Crystal & Space group & System & Theory & Remark & Result & experimental value \\
\hline
211 MAX phase Cr$_2$AlC & - & - & PBEsol+DMFT & - & largest local d moment surviving at long times in the paramagnet 0.349 Bohr magnetons; largest instantaneous d-shell magnetic moment 1.933 Bohr magnetons & - \\
triclinic ZnAl$_2$Se$_3$Te & No. 1 & - & HSE & - & computed largest gap near E$_F$ 2.768 eV; computed E$_{LUMO}$ − E$_{HOMO}$ 2.768 eV & - \\
monoclinic Cd$_5$HgS$_3$Te$_2$Se & No. 8 & - & r²SCAN0 & doubtful: it includes the strain energy of another functional's geometry & alloy formation enthalpy from the Cm parent compounds Cd$_5$HgS$_3$Te$_3$ and Cd$_5$HgS$_3$Se$_3$ -4.671 meV atom⁻¹ & - \\
PdNi7GeSi7 & Pm & neutral Si vacancy (site 4 of 7), 32-atom cell, from the pure elements & HSE & doubtful: it includes the strain energy of another functional's geometry & formation enthalpy 1.7 eV & - \\
cubic ZnTe (110) & No. 216 & 17.1 Å thin film & GGA-PBEsol & - & γ$_{surf}$ 0.3 J/m2 & surface energy = 0.56 J/m² ((110) face, fracture energy, fracture experiments) \\
tetragonal Fe$_2$Al$_3$ & No. 139 & - & GGA-PBEsol & - & V/N 12 Å³ per atom & - \\
orthorhombic TiIrO$_4$ & No. 31 & neutral Ir vacancy (V$_\text{Ir}$), 48 atoms/cell & HISS & doubtful: the average over energy may be far from the value at the Fermi level itself, and can even change the other way & D(E) averaged from about 0.4 eV below to about 0.4 eV above E$_F$ 0.142 states/eV per atom & - \\
CuIrS2 & P21/m & (110) surface, 12.2 Å film & GGA-PBEsol & - & γ$_{surf}$ 1.1 J/m2 & - \\
tetragonal Sc$_6$CoNiIn$_4$ & No. 139 & - & WC & doubtful: it includes the strain energy of another functional's geometry & alloy formation enthalpy from the P4/mmm parent compounds Sc$_3$CoIn$_2$ and Sc$_3$NiIn$_2$ 0.883 meV atom⁻¹ & - \\
orthorhombic SrLaTi$_2$O$_6$ & No. 31 & neutral Sr on the La site (Sr$_\text{La}$), supercell size: 40 atoms, reference: pure elements & GGA-PBEsol & - & formation enthalpy 0.3 eV & - \\
rhombohedral CaTiO$_3$ (10$\bar{1}$1) & No. 148 & 8.7 Å thin film & DFT-LDA & - & IP 5.1 eV & - \\
Ta3Ge2 & P4/mbm & (100) surface, 13.6 Å film & PET-MAD-S 1.6 (machine-learned potential) & - & γ$_{surf}$ 2.3 J/m2 & - \\
orthorhombic SrIrIn$_2$Ga$_2$ & No. 51 & neutral Ir vacancy (V$_\text{Ir}$), supercell size: 24 atoms, reference: pure elements & BLYP & doubtful: it includes the strain energy of another functional's geometry & formation enthalpy 1.2 eV & - \\
GeSi2N4 & P21/m & Ga substituting for Si (site 2 of 2), 12.5% Ga & r²SCAN & - & M$_{tot}$ per cell 0.976 Bohr magnetons; largest atomic spin magnetic moment 0.327 Bohr magnetons & - \\
monoclinic Y$_2$ScZr$_3$N$_6$ (010) & No. 12 & 4.9 Å thin film & HSE & - & E$_{vac}$ − E$_F$ 2.5 eV & - \\
famatinite-type In$_{0.25}$Ga$_{0.75}$N (100) & - & 4.6 Å thin film & r²SCAN+rVV10 & - & computed electronic band gap 0.8 eV & In0.25Ga0.75N (alloy, P63mc): band gap = 2.55 eV (film, 105 nm, 295 K, optical transmission) \\